- antimony(III) telluride, nanosheet: DFT (PBE) computed smallest direct gap 0.866 eV
- monoclinic ordered W₀.₆Mo₀.₄Si₂ (space group #12): PET-OMAD-S (machine-learned potential) energy of formation -0.51 eV per atom
- titanium dioxide-II: PET-OMAD-S (machine-learned potential) volume 10.1 Å³ per atom [expt.: TiO2 (P42/mnm): volume 10.38 Å³/atom (diffraction)]
- trigonal ScGe₂SbTe₅ (space group #156), +1% (10-10) biaxial strain: PBE0 computed smallest direct gap 1.299 eV
- monoclinic K₆Mn₂O₇ (space group #14): PBE+U energy of formation -1.77 eV per atom
- cubic LiMgAgSn (space group #216): DFT (PBEsol) (remark: without LO-TO splitting) top optical phonon 305 cm⁻¹
- trigonal ordered Si₁.₅Ge₀.₅C (space group #156), at 5 gigapascals: DFT (PBEsol) computed band gap 0.00 eV
- SrCoSO2 (space group P4/mmm): PET-OMat-S (machine-learned potential) (remark: without LO-TO splitting) top optical phonon 326 cm⁻¹
- monoclinic ordered Al₀.₅Ga₁.₅O₃ (space group #8): DFT (PBE) computed band gap 2.42 eV [expt.: Al0.5Ga1.5O3 (alloy, monoclinic beta, C2/m): band gap 5.15 eV (film, XPS energy loss onset)]
- monoclinic InAl₂As₃ (space group #8), lattice parameters set to InAl₂P₃ values: DFT (PBEsol) (remark: doubtful) mean electron mass 0.31 electron masses
- tetragonal antimony (space group #123): DFT (PBE) density of states within about 0.4 eV of the Fermi level 0.501 states/eV per atom
- orthorhombic ordered W₀.₂₅Mo₀.₇₅S₂ (space group #44): r²SCAN+rVV10 computed band gap 0.99 eV
- sphene (calcium titanium silicate) (space group #15), +3% (100) biaxial strain: DFT-LDA energy relative to the unstrained cell 21.74 meV/atom, mean in-plane stress, positive in tension 9.847 GPa
- arsenic(III) sulfide, nanosheet, +2% in-plane uniaxial strain perpendicular to the shortest lattice vector: PBEsol+D3(BJ) computed smallest direct gap 2.220 eV
- monoclinic InAg₇O₄ (space group #12), +0.75% (001) biaxial strain: DFT (PBEsol) longest distance from O to its first shell of neighbours 2.284 Å, strain normal to the (001) plane -1.344 %
- LiNbO3-type lithium tantalate, -1.2% (0001) biaxial strain: SevenNet-l3i5+D3(BJ) (machine-learned potential) lowest optical phonon at the zone centre (negative if imaginary) 137.2 cm⁻¹